Computed values

compound  space group  system  method  remark  result  experiment
InGa  Cmcm  -  LDA  -  density of states within about 0.2 eV of the Fermi energy 0.417 states/eV per atom; mean carrier speed at the Fermi energy 11.43 10⁵ m/s  -
CdZn3S3Te  Cm  +3% uniaxial strain along [100], other dimensions held  HSE06  without LO-TO splitting  highest-frequency Γ mode without LO–TO splitting 287 1/cm  -
Ta$_{3}$Ru  Fm-3m  -  PBEsol  -  density of states within about 0.2 eV of the Fermi energy 0.578 states/eV per atom; mean carrier speed at the Fermi energy 5.268 10⁵ m/s; ħω_p (directional average) 5.867 eV; (ρλ)_avg over directions 9.902 10⁻¹⁶ Ω m²  -
InGa$_{2}$Ge  Pmmm  -  r2SCAN  -  ħω_p (directional average) 9.092 eV; (ρλ)_avg over directions 8.037 10⁻¹⁶ Ω m²  -
LaGe2NbO8  I-4m2  -  v2-sregTM  -  calculated E$_{g}$ 2.59 eV  -
NiIr3Co4  C222  -  r2SCAN  -  mean interatomic distance between nickel and its 12 nearest neighbouring atoms 2.581 Å  -
CuCd2GaO4  I-42m  -  MACE-MPA-0 (machine-learned potential)  -  lowest optical phonon frequency at Γ (imaginary shown as negative) -45.77 1/cm  -
WTiMo2Te8  Pmm2  -  rVV10  -  bulk modulus 39 GPa  -
CsKCdS$_{2}$  P3m1  -  r2SCAN  -  ρ 3.541 g/cm³; average distance from each atom to its closest neighbor 2.880 Å; a-axis lattice constant 4.861 Å; lattice parameter c 7.986 Å; average nearest-neighbor distance at the 7-coordinate K site 3.139 Å  -
Ni3InSn2  P6/mmm  -3% biaxial strain in the (0001) plane  PET-OMat-S (machine-learned potential)  without LO-TO splitting  highest-frequency Γ mode without LO–TO splitting 275 1/cm  -
Cs$_{2}$HgSiSe$_{4}$  I-42m  -  HISS  -  calculated E$_{g}$ 3.19 eV  -
Mo$_{3}$As$_{2}$P  R32  -  PBEsol  -  formation energy per atom -0.43 eV/atom  -
Bi$_{2}$OSe$_{2}$  Cmc2$_{1}$  -  PBEsol  -  lowest optical phonon frequency at Γ (imaginary shown as negative) 37.25 1/cm  -
RbLiZnF$_{6}$  P312  -  PET-MAD-S 1.6 (machine-learned potential)  -  single-crystal elastic constant C44 13.82 GPa; Hill-averaged Poisson ratio 0.309; isotropic aggregate V$_{P}$ 3.640 km s⁻¹; speed of sound (shear waves, polycrystal) 1.914 km s⁻¹; Θ$_{D}$ (elastic) 254.8 K  -
Ti2Cr  Cmcm  -  PET-MAD-S 1.6 (machine-learned potential)  -  mean atomic volume 15.1 Å3/atom  -
DyIrSi$_{3}$  I4mm  ε_[100] = -2%, uniaxial  r2SCAN  doubtful: the cells may be in different spin or electronic states, so their differences needn't come from the stated change  mean atomic volume 16.9 Å3/atom  -
Ni$_{2}$Ga$_{2}$Al  P-3m1  -  r2SCAN  -  mean atomic volume 13.5 Å3/atom  -
TiHfWC3  Imm2  -  PBEsol  -  isotropic aggregate V$_{P}$ 7.162 km s⁻¹; speed of sound (shear waves, polycrystal) 4.339 km s⁻¹; Θ$_{D}$ (elastic) 648.3 K  -
Pb2Zn2SeSTe2  Pm  -  PBEsol  doubtful  static dielectric constant κ 21.5  -
Ba$_{2}$HgAuAs$_{2}$  P-6m2  -  r2SCAN  -  calculated E$_{g}$ 0.00 eV  -
Sc$_{2}$Pd$_{2}$Zn  C2/m  -  MACE-MPA-0 (machine-learned potential)  -  mean atomic volume 18.5 Å3/atom  -
F (elemental fluorine)  I4/m  at 1 gigapascals  r2SCAN+D3(BJ)  doubtful  volume change -11.27 %  -
MgCd$_{3}$HgO$_{5}$  P1  -  MACE-MPA-0 (machine-learned potential)  -  bulk modulus 94 GPa  -
ceria (ceric oxide)  Fm-3m  -  optPBE-vdW  -  mean atomic volume 13.7 Å3/atom  volume 13.19 Å³/atom (295 K, diffraction)